tetragonal B2Rh2Zn [I4/mmm] / GGA-PBEsol (remark: without LO-TO splitting) / maximum zone-center phonon frequency (no LO-TO splitting): 688 cm^-1
γ-iron disilicide, biaxially strained by +0.5% in the (111) plane / r²SCAN (remark: without LO-TO splitting) / maximum zone-center phonon frequency (no LO-TO splitting): 323 cm^-1
chalcostibite copper antimony disulfide, -0.8% uniaxial strain parallel to [010] / r²SCAN (remark: without LO-TO splitting) / maximum zone-center phonon frequency (no LO-TO splitting): 343 cm^-1; vs expt.: CuSbS2 (orthorhombic chalcostibite, Pnma): highest zone-centre phonon 332 cm⁻¹ (film, Raman spectroscopy)
rhombohedral ordered Sn0.25Ge0.75S0.5Se0.5 [R3m], -1.5% (0001) biaxial strain, out-of-plane dimension fixed / PET-OMat-S (machine-learned potential) (remark: without LO-TO splitting) / maximum zone-center phonon frequency (no LO-TO splitting): 269 cm^-1
cubic Mg6Te8Zr [Fm-3m] / PET-OMAD-S+D3(BJ) (machine-learned potential) (remark: without LO-TO splitting) / maximum zone-center phonon frequency (no LO-TO splitting): 282 cm^-1
rhombohedral ordered Sc0.4Ga0.2Al0.4N [R3m] / SevenNet-0+D3(BJ) (machine-learned potential) (remark: without LO-TO splitting) / maximum zone-center phonon frequency (no LO-TO splitting): 761 cm^-1
cubic Cs3HO4Te [P-43m] / MACE-MPA-0 (machine-learned potential) (remark: without LO-TO splitting) / maximum zone-center phonon frequency (no LO-TO splitting): 711 cm^-1
monoclinic AgAuO4Sr2 [C2/m], biaxially strained by +0.5% in the (100) plane / PET-OMat-S (machine-learned potential) (remark: without LO-TO splitting) / maximum zone-center phonon frequency (no LO-TO splitting): 534 cm^-1
orthorhombic AlMo2Rh [Pmmm] / GGA-PBEsol (remark: without LO-TO splitting) / maximum zone-center phonon frequency (no LO-TO splitting): 348 cm^-1
SrLa2O2F4 [I4/mmm] / r²SCAN (remark: without LO-TO splitting) / maximum zone-center phonon frequency (no LO-TO splitting): 557 cm^-1
NbRh2Hg [I4/mmm], +2% biaxial strain in the (001) plane / GGA-PBEsol (remark: without LO-TO splitting) / maximum zone-center phonon frequency (no LO-TO splitting): 178 cm^-1
orthorhombic CN3Ti2V2 [Imm2] / GGA-PBEsol (remark: without LO-TO splitting) / maximum zone-center phonon frequency (no LO-TO splitting): 688 cm^-1
ScTiCu4GeAl [P4/mmm] / GGA-PBEsol (remark: without LO-TO splitting) / maximum zone-center phonon frequency (no LO-TO splitting): 314 cm^-1
rhombohedral Al2B3N5 [R3m], biaxially strained by -1.5% in the (0001) plane / GGA-PBEsol (remark: without LO-TO splitting) / maximum zone-center phonon frequency (no LO-TO splitting): 1215 cm^-1
monoclinic GeSiSn [C2/m], -2.4% (100) biaxial strain, out-of-plane dimension fixed / r²SCAN (remark: without LO-TO splitting) / maximum zone-center phonon frequency (no LO-TO splitting): 466 cm^-1
monoclinic K6OZn3 [C2/m] / HSE (remark: without LO-TO splitting) / maximum zone-center phonon frequency (no LO-TO splitting): 271 cm^-1
tetragonal Al3Ir2Mn [P4/mmm] / r²SCAN (remark: doubtful; without LO-TO splitting) / maximum zone-center phonon frequency (no LO-TO splitting): 425 cm^-1
cubic As3BiTl4 [P-43m] / HSE (remark: without LO-TO splitting) / maximum zone-center phonon frequency (no LO-TO splitting): 175 cm^-1
rhombohedral BiNa2O6Ta [R3] / MACE-MPA-0 (machine-learned potential) (remark: without LO-TO splitting) / maximum zone-center phonon frequency (no LO-TO splitting): 773 cm^-1
orthorhombic scandium(III) selenide [Immm], -0.5% uniaxial strain parallel to [010] / GGA-PBEsol (remark: without LO-TO splitting) / maximum zone-center phonon frequency (no LO-TO splitting): 277 cm^-1
Mo2O3 [R-3c], +1% uniaxial strain along [11-20] / r²SCAN (remark: without LO-TO splitting) / maximum zone-center phonon frequency (no LO-TO splitting): 717 cm^-1
tetragonal Al2MoPt [P4/mmm], -3% (001) biaxial strain, out-of-plane dimension fixed / r²SCAN (remark: without LO-TO splitting) / maximum zone-center phonon frequency (no LO-TO splitting): 397 cm^-1
KRbCaZn2Se4 [Cm] / GGA-PBEsol (remark: without LO-TO splitting) / maximum zone-center phonon frequency (no LO-TO splitting): 247 cm^-1
cubic MgPd4Y [F-43m] / PET-OMat-S (machine-learned potential) (remark: without LO-TO splitting) / maximum zone-center phonon frequency (no LO-TO splitting): 283 cm^-1
rhombohedral ordered In0.4Al0.6As0.8P0.2 [R3m] / PET-OMAD-S (machine-learned potential) (remark: without LO-TO splitting) / maximum zone-center phonon frequency (no LO-TO splitting): 377 cm^-1
ErAlO3 [R-3c] / SevenNet-0 (machine-learned potential) (remark: without LO-TO splitting) / maximum zone-center phonon frequency (no LO-TO splitting): 740 cm^-1
L21 Cu2InY / PET-OMat-S (machine-learned potential) (remark: without LO-TO splitting) / maximum zone-center phonon frequency (no LO-TO splitting): 183 cm^-1
zircon-type ScVO4 [I41/amd], at 8 GPa / HISS (remark: without LO-TO splitting) / maximum zone-center phonon frequency (no LO-TO splitting): 1035 cm^-1; vs expt.: ScVO4 (I41/amd) at ambient pressure: highest zone-centre phonon 914.2 cm⁻¹ (powder, Raman)
monoclinic BrFSn [C2/m], under 4 GPa pressure / r²SCAN+rVV10 (remark: without LO-TO splitting) / maximum zone-center phonon frequency (no LO-TO splitting): 277 cm^-1
tetragonal BInN2 [P-4m2] / GGA-PBEsol (remark: without LO-TO splitting) / maximum zone-center phonon frequency (no LO-TO splitting): 881 cm^-1
trigonal S4Te2Ti3 [P-3m1] / r²SCAN+rVV10 (remark: without LO-TO splitting) / maximum zone-center phonon frequency (no LO-TO splitting): 375 cm^-1
orthorhombic Re2TaTi [Pmmm] / HSE (remark: without LO-TO splitting) / maximum zone-center phonon frequency (no LO-TO splitting): 349 cm^-1